Computed values

Task: estimate the r²SCAN+D3(BJ) result for O₂Si (C2/m) (remark: doubtful: it includes the strain energy of another functional's geometry).
Answer: energy of formation -2.88 eV/atom
When O2Si (P3221) is measured, the formation enthalpy is -910.6 kJ/mol (298.15 K, CODATA key value).